Crystal; Symmetry; Functional; Result; experimental value
LuOCl; R-3m; an optimally tuned hybrid with spin-orbit coupling; computed band gap Eg 7.76 eV; -
TlCu₂VO₄; P4̄2₁c, No. 114; r2SCAN meta-GGA; net spin moment 0.00 μB/atom; -
LuCoC; P4₂/mmc, No. 131; r2SCAN meta-GGA; "max. atomic moment 1.31 Bohr magnetons; magnetization 0.00 T; abs((N_↑ − N_↓)/(N_↑ + N_↓)) at EF 0.0 %; energetic preference for ferromagnetism over the lowest-lying alternative ordering -55 meV per magnetic atom"; -
CoNiGe; P6₃/mmc, No. 194; r2SCAN meta-GGA; ΔEf -0.13 eV atom⁻¹; -
BaSr₃SiI₄; C2/m, No. 12; HSE06 under pressure (with r²SCAN's cells and pressures); HSE06 volume deformation potential of the minimum direct band gap 3.05 eV; -
Sc₃MgCo₂; P4/mmm, No. 123; r2SCAN meta-GGA; "mass density 4.18 g/cc; ΔE vs. competing phases -20 meV per atom; E_coh 4.13 eV atom⁻¹; DOS at the Fermi level 0.35 per eV per atom"; -
C₆O₆N₃I₃; C2/c, No. 15; r²SCAN+D4; V/N 18.9 Å³/atom; volume 19.36 Å³/atom (293 K, diffraction)
Ti₂AlN MAX phase; -; DFT (PBE); net spin moment 0.00 μB/atom; -
AcTaO₄; I4₁/a, No. 88; HSE06 with spin-orbit coupling; direct–fundamental bandgap difference ΔEg in HSE06 with SOC 0.02 eV; -
CuNiCl4; I-4; r2SCAN meta-GGA; V/N 24.6 Å³/atom; -
Tl₂Pb₇S₁₀; R3m, No. 160; r2SCAN meta-GGA; computed band gap Eg 0.00 eV; -
Sr2GeSe4; Ama2; HSE06 hybrid DFT; computed band gap Eg 2.71 eV; band gap 2.0 eV (optical)
BaCu₂O₄; Cmmm, No. 65; r2SCAN meta-GGA; "mass density 4.76 g/cc; ΔE vs. competing phases 43 meV per atom; E_coh 4.43 eV atom⁻¹"; -
Ba₂Ti₂Fe₂As₄O; I4/mmm, No. 139; r2SCAN meta-GGA; net spin moment 0.00 μB/atom; -
BaBeSi2Te6; P1; r²SCAN+rVV10; net spin moment 0.00 μB/atom; -
AcBr3; P63/mmc; r²SCAN+D4; net spin moment 0.00 μB/atom; -
ReO2; I4/m; r2SCAN meta-GGA; ΔEf -1.50 eV atom⁻¹; ReO2 (orthorhombic, Pbcn): formation enthalpy -449 kJ/mol (298 K)
Li₂MnTiO₄; I4̄m2, No. 119; r²SCAN+U; ΔEf -2.59 eV atom⁻¹; -
Fe7O8; P-1; r²SCAN+U; V/N 10.6 Å³/atom; -
SrNpO4; R-3m; DFT (PBE); "max. atomic moment 0.99 Bohr magnetons; magnetization 0.14 T; abs((N_↑ − N_↓)/(N_↑ + N_↓)) at EF 100 %; energetic preference for ferromagnetism over the lowest-lying alternative ordering 0.0 meV per magnetic atom"; -
antiperovskite Ba3SnO; Pm-3m; r²SCAN+rVV10; ΔEf -1.67 eV atom⁻¹; -
Zr₂CuAl₃; P6₃/mmc, No. 194; r2SCAN meta-GGA; net spin moment 0.23 μB/atom; -
bismuth orthoborate; R3m, No. 160; r2SCAN meta-GGA; V/N 12.3 Å³/atom; BiBO3 (P21/c): volume 13.07 Å³/atom (diffraction)
BiSI; I41md; r2SCAN meta-GGA; "mass density 5.74 g/cc; ΔE vs. competing phases 26 meV per atom; E_coh 2.62 eV atom⁻¹"; BiSI (paraelectric phase I, Pnma): density 6.75 g/cm³ (X-ray density)